- monoclinic Bi2TiWO8 [#5]: SCAN calculated largest eigenvalue gap in the neighborhood of the Fermi level 2.302 eV, calculated electronic gap between occupied and empty levels 2.302 eV
- trigonal SnGe3 [#156], (11-20) surface, H-terminated 6.2 Å slab: r²SCAN ionization potential 5.12 eV
- beta-SiC, P dopant on a Si site (P_Si), 1 out of 16: GGA-PBEsol (remark: doubtful) energy of substitution 1.48 eV
- HfTiGe2Si2 [C2], (100) surface, 8.7 Å film: GGA-PBE work function Φ 4.05 eV
- W2MoS5Se, neutral S vacancy (site 3 of 5) in a sheet, 27-atom cell: revPBE (remark: doubtful) ionization potential 5.47 eV
- rutile ZnF2 [#136], (001) surface, thickness t = 7.9 Å: SevenNet-0 (machine-learned potential) γ_surf 0.67 J/m²
- cubic LiHg2Bi [#225], neutral Li vacancy (V_Li), 32-site supercell: GGA-PBEsol density of electronic states g(E) within roughly 0.4 eV on either side of the Fermi level 0.341 states/eV per atom
- monoclinic Bi2Te2Se [#10], I dopant on a Te site (I_Te) (site 2 of 3), 12.5% I doping: LDA calculated electronic gap between occupied and empty levels 0.000 eV
- TiMoAl10 [R-3], Sn substituting for Al (next to 9 Al and 3 Ti), 1 in 40: BLYP density of electronic states g(E) within roughly 0.4 eV on either side of the Fermi level 0.385 states/eV per atom
- HfPtSi2 [Pmn21], (010) surface, 22.8 Å film: r²SCAN density of electronic states g(E) within roughly 0.2 eV on either side of the Fermi level 0.304 states/eV per atom
- gamma-TiCu [#129], (100) surface, thickness t = 9.2 Å: GGA-PBEsol total density of states (TDOS) at E_F 0.773 states/eV per atom
- SnPS3, Pb dopant on a Sn site (Pb_Sn) in a sheet, 1 out of 6: HSE06@PBE ionization potential 6.26 eV
- trigonal WMoAl10 [#149], Ga dopant on an Al site (Ga_Al) (site 5 of 5), 1 out of 30: GGA-PBE energy of substitution 0.25 eV
- orthorhombic Cu2NiSn [#63], (001) surface, thickness t = 4.3 Å: RPBE (remark: doubtful: it includes the strain energy of another functional's geometry) γ_surf 0.76 J/m²
- trigonal MoSeS [#164], neutral Mo vacancy (V_Mo) (next to 6 Se), 36-atom simulation cell, with respect to the elemental phases: LDA (remark: doubtful: it includes the strain energy of another functional's geometry) E_form 5.55 eV
- rhombohedral Y2O3 [#167], (0001) surface, thickness t = 10.0 Å: WC calculated minimum direct band gap 3.199 eV; vs experiment: bulk Y2O3 (Ia-3): band gap = 5.6 eV (approximate value)
- monoclinic FePtSi2 [#4], (001) surface, thickness t = 14.0 Å: GGA-PBEsol (remark: doubtful) γ_surf 1.90 J/m²
- tetragonal Pb4CdTe5 [#87], (110) surface, thickness t = 14.2 Å: GGA-PBEsol ionization potential 4.49 eV
- Sb2Se2Te [R3m], sheet, 1 layer: HSE06@PBE calculated minimum direct band gap 1.288 eV
- trigonal SrZn2N2 [#164]: LDA calculated minimum direct band gap 0.531 eV; vs experiment: band gap = 1.6 eV (powder)
- InP, (110) film, about 8 Å thick, with Sb for the outermost P: HSE03 calculated electronic band gap 0.89 eV
- cubic NbNiSi [#216], neutral Ni-on-Nb antisite defect (Ni_Nb), 24-site supercell: PW91 density of electronic states g(E) within roughly 0.4 eV on either side of the Fermi level 0.676 states/eV per atom
- orthorhombic Ti2GeO6 [#21]: rigid-ion Morse (force field) volume 18.5 Å³ per atom
- tetragonal YMnAs2 [#129], (100) surface, thickness t = 5.8 Å: GGA-PBE density of electronic states g(E) within roughly 0.2 eV on either side of the Fermi level 0.618 states/eV per atom, degree of spin polarisation around E_F -34.59 %, maximum site-projected spin moment 2.785 μB